DFT results

Q: What does HSE06 give for SrRuGa (P4/nmm, No. 129)?
A: The atomic volume is 24 Å^3/atom.

Task: estimate the PBEsol result for ordered Hf₀.₅Zr₀.₅C (P4/mmm, No. 123).
Answer: atomic volume 12 Å^3/atom

Q: What does LDA give for AlB2-type VB2 (P6/mmm) (-1.5% uniaxial strain along [0001])?
A: The atomic volume is 7 Å^3/atom.
When unstrained VB2 (P6/mmm) is measured, the volume is 7.93 Å³/atom (295 K, diffraction).

Q: What does r²SCAN+SOC give for NbAg₃Au (Cm, No. 8)?
A: The atomic volume is 17 Å^3/atom.

Task: estimate the optPBE-vdW result for TiMnAu4 (C2/m).
Answer: atomic volume 17 Å^3/atom

Q: What does HSE06 give for MgVGe (P4/nmm, No. 129) (at 6 GPa)?
A: The atomic volume is 16 Å^3/atom.

Q: What does PBEsol give for Fr2In2I3Br (Pm)?
A: The atomic volume is 47 Å^3/atom.

Task: estimate the HSE06 result for In₂SnTe₅ (P1, No. 1).
Answer: atomic volume 41 Å^3/atom

Q: What does r2SCAN give for HfZn₅ (Cmmm, No. 65)?
A: The atomic volume is 15 Å^3/atom.

Task: estimate the MS1 result for RuPdGa₂ (P4/mmm, No. 123).
Answer: atomic volume 14 Å^3/atom

Task: estimate the r2SCAN result for WTiSi4 (P4/nmm).
Answer: atomic volume 14 Å^3/atom

Task: estimate the MACE-MPA-0 (machine-learned potential) result for V₂CrFe (C2, No. 5).
Answer: atomic volume 12 Å^3/atom

Q: What does HSE06 give for IrCd₂ (Fm3̄m, No. 225)?
A: The atomic volume is 21 Å^3/atom.

Q: What does GAM give for NiAs-type IrSn (at 1.5 GPa)?
A: The atomic volume is 20 Å^3/atom.
Experiment gives IrSn (P63/mmc) at ambient pressure a volume of 19.05 Å³/atom (diffraction).

Task: estimate the r2SCAN result for Sr4SeS2Te (Pmmm).
Answer: atomic volume 31 Å^3/atom

Task: estimate the Stillinger-Weber (force field) result for ordered HgS₀.₇₅Te₀.₂₅ (P4̄m2, No. 115).
Answer: atomic volume 27 Å^3/atom